Computed values

KLuS2 (R-3m), Sr substituting for K, 14.3% Sr by PBE0 → calculated largest Eg near the Fermi energy 2.835 eV, calculated energy of the lowest unoccupied state relative to the highest occupied state 0.317 eV, total magnetic moment per cell 1 μ_B, largest atomic spin magnetic moment 0.061 μ_B; vs measured: KLuS2 (R-3m): optical gap 4.03 eV (at room temperature, by photoluminescence excitation, on Eu-doped single-crystalline platelets)
InAlSe2 (Cm, No. 8), substitutional Zn on the Al site (site 3 of 3), x_Zn = 11.1% by PBE+D3(BJ) → calculated largest Eg near the Fermi energy 1.014 eV, calculated energy of the lowest unoccupied state relative to the highest occupied state 0.000 eV
Cs6AuCuO2 (P-6m2, No. 187), neutral Cs vacancy defect (site 2 of 2), supercell size: 30 atoms by HSE06 (remark: doubtful) → calculated largest Eg near the Fermi energy 1.771 eV
silicon dioxide (I41/amd, No. 141) by HSE06@PBE → calculated largest Eg near the Fermi energy 8.182 eV, calculated energy of the lowest unoccupied state relative to the highest occupied state 8.182 eV; vs measured: SiO2 (amorphous, fused silica): band gap 9.0 eV (298 K)
Sb4SeTe5 (P2/m, No. 10), substitutional P on the Se site, 1 of 4 replaced by r2SCAN+D3(BJ) → calculated largest Eg near the Fermi energy 0.215 eV, calculated energy of the lowest unoccupied state relative to the highest occupied state 0.000 eV
InGaS3 (R3c), neutral In vacancy, 30-atom cell by r2SCAN → calculated largest Eg near the Fermi energy 0.649 eV, calculated energy of the lowest unoccupied state relative to the highest occupied state 0.000 eV; vs measured: undoped InGaS3 (P61): band gap 2.73 eV (imaging spectroscopic ellipsometry)
GaAlN2 (R-3m, No. 166), substitutional C on the N site, x_C = 12.5% by PBE0 → calculated largest Eg near the Fermi energy 1.877 eV, calculated energy of the lowest unoccupied state relative to the highest occupied state 0.000 eV, total magnetic moment per cell 0.999 μ_B, largest atomic spin magnetic moment 0.291 μ_B
Al4AsP3 (P-43m), neutral As-on-Al antisite, 32-atom cell by PBE+D3 → calculated largest Eg near the Fermi energy 0.572 eV, calculated energy of the lowest unoccupied state relative to the highest occupied state 0.201 eV
Mo4Se7S, neutral Mo vacancy defect (next to 6 Se) in a sheet, supercell size: 36 atoms by HSE06 → calculated largest Eg near the Fermi energy 0.807 eV, calculated energy of the lowest unoccupied state relative to the highest occupied state 0.475 eV, largest atomic spin magnetic moment 0.264 μ_B
Al3As2Sb (Cm, No. 8), substitutional Te on the Sb site, 1 of 5 replaced by PBE → calculated largest Eg near the Fermi energy 1.169 eV, calculated energy of the lowest unoccupied state relative to the highest occupied state 0.000 eV
rock-salt lithium bromide (Fm-3m, No. 225), substitutional Mn on the Li site, x_Mn = 12.5% by HSE06 (remark: doubtful: the moment doesn't fit the electron count, so bands are partly filled on this k-mesh) → calculated largest Eg near the Fermi energy 3.320 eV, calculated energy of the lowest unoccupied state relative to the highest occupied state 0.000 eV, total magnetic moment per cell 4.25 μ_B, largest atomic spin magnetic moment 3.896 μ_B; vs measured: undoped LiBr (rock salt, Fm-3m): band gap 7.6 eV (mostly low-temperature values)
Ge3SiO8 (P2/m, No. 10), neutral Si-on-Ge antisite defect (site 2 of 2), supercell size: 48 atoms by r2SCAN → calculated largest Eg near the Fermi energy 3.219 eV, calculated energy of the lowest unoccupied state relative to the highest occupied state 3.219 eV
CuGaSSe (Cc, No. 9), +0.75% (001) epitaxial strain, {001} in tetragonal indexing by PBE+D3(BJ) → calculated largest Eg near the Fermi energy 0.325 eV, calculated energy of the lowest unoccupied state relative to the highest occupied state 0.325 eV; vs measured: unstrained CuGaSSe (I-42d): optical gap 1.92 eV (temperature not clearly stated, probably 77 K, absorption)
Hf4CoIr3Sb4 (P-43m) by TPSS → calculated largest Eg near the Fermi energy 1.146 eV, calculated energy of the lowest unoccupied state relative to the highest occupied state 1.146 eV
zirconium titanate (C2/m, No. 12), substitutional Nb on the Ti site, 1 of 6 replaced by r2SCAN+rVV10 → calculated largest Eg near the Fermi energy 3.662 eV, calculated energy of the lowest unoccupied state relative to the highest occupied state 0.031 eV; vs measured: undoped ZrTiO4 (alloy, Pbcn): band gap 3.65 eV (diffuse reflectance at room temperature)
AlBNP (P-6m2, No. 187), substitutional Si on the Al site, 1 of 9 replaced by r2SCAN+rVV10 (remark: doubtful: the moment doesn't fit the electron count, so bands are partly filled on this k-mesh) → calculated largest Eg near the Fermi energy 0.315 eV, calculated energy of the lowest unoccupied state relative to the highest occupied state 0.000 eV